r²SCAN predicts that orthorhombic CrTi2 (Cmcm) (P = 2 GPa) has a volume of 14.8 Å³ per atom.

MACE-MPA-0 (machine-learned potential) gives rhombohedral ZnPdLuYO6 (R3) a bulk modulus of 115 GPa.

BLYP predicts that tetragonal Cu2CaSiS4 (I-42m) (uniaxial strain ∥ [100]: -0.8%) has a computed smallest direct gap of 1.748 eV.

r²SCAN gives trigonal ordered Ta0.5Nb1.5CSb (P3m1) (remark: without LO-TO splitting) a top optical phonon of 599 cm⁻¹.

r²SCAN predicts that tetragonal InPd5Ge (P4/mmm) has a volume of 16.1 Å³ per atom.

r²SCAN gives triclinic Au3Ag3Fr2S4 (P-1) (remark: doubtful: the cell and its end members may not have kept one structure) an energy of mixing from FrAg3S2 and FrAu3S2 in the P-3m1 structure of -11.74 meV/atom.

r²SCAN+D4 gives 8H-silicon carbide (P6_3mc) a volume of 10.3 Å³ per atom. Experimentally, it has a volume of 10.34 Å³/atom (8-layer polytype, diffraction).

LDA gives triclinic ordered SeIBr0.5Cl0.5 (P1) (remark: doubtful: it includes the strain energy of another functional's geometry) an energy of mixing from SeICl and SeIBr in the P1 structure of -1.581 meV/atom.

GGA-PBEsol predicts that rhombohedral CuLuO2 (R-3m) (-1% (10-10) biaxial strain) has an energy relative to the unstrained cell of 2.611 meV/atom and a mean in-plane stress, positive in tension of -2.958 GPa.

DD-PBE0 predicts that monoclinic ordered Ge0.5Si0.5SSe (C2) has a computed band gap of 3.05 eV.

GGA-PBEsol gives tetragonal Cu2Al3Mo (P4/mmm) a Drude plasma energy (mean over directions) of 6.301 eV, a Drude plasma energy (in the basal plane) of 6.138 eV, a Drude plasma energy (along c) of 6.615 eV, a resistivity times mean free path, ρλ (mean over directions) of 8.364 10⁻¹⁶ Ω m², a resistivity times mean free path, ρλ (in the basal plane) of 8.678 10⁻¹⁶ Ω m² and a resistivity times mean free path, ρλ (along c) of 7.800 10⁻¹⁶ Ω m².

r²SCAN gives Au2GeSe2Te (Imm2) a density of states within about 0.2 eV of the Fermi level of 0.156 states/eV per atom.